Simulation summary

When LaTcOsGe2 (I-4m2) is calculated with r2SCAN+rVV10, the energy of formation is -0.5 eV/atom.

We ran r2SCAN on Ni3Si5P (P3m1, no. 156) and found that its energy of formation is -0.3 eV/atom.

When NaTl2Sn (P4/mmm) is calculated with r2SCAN, the energy of formation is -0.1 eV/atom.

We ran HSE06+D3 on LiSbTe2 (R-3m, no. 166) and found that its energy of formation is -0.5 eV/atom.

We ran r2SCAN+U+rVV10 on Ag2MnCl4 (Cmmm, no. 65) and found that its energy of formation is -1.0 eV/atom.

We ran r2SCAN+rVV10 on BaMo2As2 (Amm2, no. 38) and found that its energy of formation is -0.7 eV/atom.

When Cs2CrSnCl6 (P4/mmm, no. 123) is calculated with r2SCAN+rVV10, the energy of formation is -1.8 eV/atom.

We ran r2SCAN on RbKCaAuBi (P4/nmm, no. 129) and found that its energy of formation is -0.6 eV/atom.

We ran r2SCAN on ZrTaCN (P4/mmm, no. 123) and found that its energy of formation is -1.1 eV/atom.

We ran r2SCAN+rVV10 on Cs2PtAt6 (I4/mmm, no. 139) and found that its energy of formation is -0.8 eV/atom.

When sodium zinc fluoride (NaZnF3) (R3c, no. 161) is calculated with r2SCAN, the energy of formation is -2.8 eV/atom. Experiment gives NaZnF3 (Pnma) a formation enthalpy of -1341 kJ/mol (powder, 298 K, quantitative DTA of the reaction NaF + ZnF2).

We ran r2SCAN on Ag3TaTe4 (P-43m, no. 215) and found that its energy of formation is -0.3 eV/atom.

We ran r2SCAN on Heusler Ni2ZrGa (Fm-3m, no. 225) and found that its energy of formation is -0.5 eV/atom.

We ran r2SCAN on DyWN2 (C2/m) and found that its energy of formation is -1.3 eV/atom.

When CsCu2I3 (Cmcm) is calculated with r2SCAN, the energy of formation is -0.7 eV/atom.

When KZnSb (P-6m2, no. 187) is calculated with r2SCAN+rVV10, the energy of formation is -0.5 eV/atom.

When D022-TiGa3 is calculated with r2SCAN, the energy of formation is -0.4 eV/atom.

When LiCa2ScSe4 (Cmmm, no. 65) is calculated with r2SCAN+rVV10, the energy of formation is -2.0 eV/atom.

We ran HSE06+D3 on K2MgH4 (I4/mmm, no. 139) and found that its energy of formation is -0.4 eV/atom.

We ran r2SCAN on K3Sn3BiAs2 (Cmc21) and found that its energy of formation is -0.4 eV/atom.

We ran r2SCAN+rVV10 on titanium triselenide (TiSe3) (P21/m, no. 11) and found that its energy of formation is -1.0 eV/atom.

When CdGa2Ge2Te2Br2 (P-3m1, no. 164) is calculated with r2SCAN+D4, the energy of formation is -0.5 eV/atom.

When MgIrH (P4/mmm, no. 123) is calculated with r2SCAN, the energy of formation is -0.3 eV/atom.

We ran r2SCAN on Ti2TaIn (P4/mmm, no. 123) and found that its energy of formation is -0.2 eV/atom.